Calculated properties

intermetallic Ti$_{2}$Ag (I4/mmm) by EAM (force field) -> volume 17.9 Å³ per atom
rubidium lithium oxide (RbLiO) (P4/nmm) by DFT (LDA) -> formation energy -1.66 eV per atom
ceria (CeO2) (Fm-3m) by DFT-PBEsol -> volume 13.1 Å³ per atom; vs observed: volume = 13.18 Å³/atom (298 K, diffraction)
rutile RhO$_{2}$ by DFT-PBEsol (remark: without LO-TO splitting) -> highest zone-center phonon 742 cm⁻¹
CsCl-type IrGa (Pm-3m) by DFT (LDA) -> volume 13.5 Å³ per atom; vs observed: volume = 13.55 Å³/atom (diffraction)
indium phosphide (InP), uniaxial ε_[001] = +3%, ε$_{⊥}$ = 0 by GFN1-xTB (tight binding) -> energy relative to the unstrained cell 6.578 meV/atom, uniaxial stress, positive in tension 2.597 GPa
intermetallic AlAg (P3m1) by DFT-PBEsol -> density of states within about 0.2 eV of the Fermi level 0.280 states/eV per atom, mean Fermi velocity 8.005 10⁵ m/s, Drude plasma energy (mean over directions) 6.779 eV, Drude plasma energy (in the basal plane) 6.924 eV, Drude plasma energy (along c) 6.479 eV, resistivity times mean free path, ρλ (mean over directions) 11.37 10⁻¹⁶ Ω m²
rock-salt NbC (Fm-3m) by DFT-PBEsol -> elastic constant C44 179.6 GPa, Poisson's ratio (Hill average) 0.221, longitudinal speed of sound in a polycrystal 8.821 km/s, transverse speed of sound in a polycrystal 5.280 km/s, elastic Debye temperature 782.1 K; vs observed: C44 = 150 GPa (rock salt, single crystal), Poisson's ratio = 0.22 (298 K), Debye temperature = 742 K (from elastic constants, per gram-atom of alloy)
hafnium germanide (Hf$_{2}$Ge) (I4/mcm) by PW91 -> density of states within about 0.2 eV of the Fermi level 0.390 states/eV per atom
lanthanum yttrium copper oxide (LaYCu$_{2}$O$_{4}$) (P2/m) by MACE-MPA-0 (machine-learned potential) (remark: doubtful: the cell and its end members may not have kept one structure) -> energy of mixing from LaCuO2 and YCuO2 in the R-3m structure 10.93 meV/atom
delafossite CuScO$_{2}$ (R$\bar{3}$m) by DFT-PBEsol -> shear modulus (Hill average) 47.10 GPa, Young's modulus (Hill average) 127.9 GPa, elastic constant C11 218.5 GPa, elastic constant C12 72.30 GPa, elastic constant C13 109.6 GPa
rock-salt NaBr (Fm-3m), at 1.5 GPa by DFT-PBEsol -> calculated band gap 4.26 eV; vs observed: NaBr (NaCl structure, Fm-3m) at ambient pressure: band gap = 7.5 eV (approximate value)